First-principles data

| Crystal | Symmetry | System | experiment | Functional | Remark | Result |
|---|---|---|---|---|---|---|
| Ba2TaSnO6 | P4/mmm | - | - | MACE-MPA-0 (machine-learned potential) | - | shear modulus (Hill average) 71.52 GPa; Young's modulus (Hill average) 173.1 GPa; elastic constant C11 222.8 GPa; elastic constant C12 56.96 GPa; elastic constant C13 46.63 GPa; elastic constant C33 161.2 GPa |
| GaSCl | P2₁/m | using the AlSCl cell parameters | - | PBEsol+D3(BJ) | - | calculated band gap 2.8 eV |
| BaGaInS₄ | P4/nbm | - | - | DFT-PBEsol | - | elastic constant C13 15.65 GPa; elastic constant C33 99.90 GPa; elastic constant C44 14.95 GPa; Poisson's ratio (Hill average) 0.266; longitudinal speed of sound in a polycrystal 3.692 km/s; transverse speed of sound in a polycrystal 2.086 km/s |
| Pb₂Sn₂HgS₅ | Cm | +1.5% (010) biaxial strain, out-of-plane dimension fixed | - | RS-DDH+SOC | - | calculated band gap 0.9 eV |
| Ru₃Ir | Pmm2 | - | - | DFT-PBEsol | - | formation energy 0.0 eV per atom |
| Mg₃GeO | Imma | - | - | DFT (LDA) | - | volume 15 Å³ per atom |
| MoZr₃Nb₂N₆ | P6̄m2 | - | - | DFT-HSE06 | - | lowest optical phonon at the zone centre (negative if imaginary) 67.38 cm⁻¹ |
| Au2Al2Se3S | Pm | - | - | HSE06+D3 | - | lowest optical phonon at the zone centre (negative if imaginary) 42.48 cm⁻¹ |
| In₂Al₄N₃As₃ | P3m1 | - | - | DFT-r2SCAN | - | density of states within about 0.4 eV of the Fermi level 0.062 states/eV per atom |
| Ba₂AlNbO₆ | Fm3̄m | - | - | N12-SX | - | volume 13 Å³ per atom |
| HgCd3Te4 | I-42m | - | - | DFT-PBEsol | - | shear modulus (Hill average) 14.07 GPa; Young's modulus (Hill average) 37.94 GPa; elastic constant C11 52.95 GPa; elastic constant C12 36.05 GPa; elastic constant C13 36.05 GPa |
| RbLi₂InCl₆ | R3̄ | - | - | DFT-PBEsol | - | formation energy -1.7 eV per atom |
| TaZr₂ | I4/mmm | - | - | WC | - | density of states within about 0.2 eV of the Fermi level 1.576 states/eV per atom |
| SiC | P6̄m2 | +1% [112̄0] uniaxial strain | unstrained SiC (3C (zinc blende), F-43m): highest zone-centre phonon = 797.5 cm⁻¹ (292 K, FTIR reflectance) | rev-vdW-DF2 | without LO-TO splitting | highest zone-center phonon 987 cm⁻¹ |
| SrCa₃Ge₂O₈ | Pm | - | - | DFT (LDA) | - | volume 12 Å³ per atom |
| Sr3Co2O6 | I4/mmm | - | - | BEEF-vdW | - | density of states within about 0.4 eV of the Fermi level 0.692 states/eV per atom; spin polarisation near the Fermi level -52.29 %; largest spin moment on one atom 1.966 μB |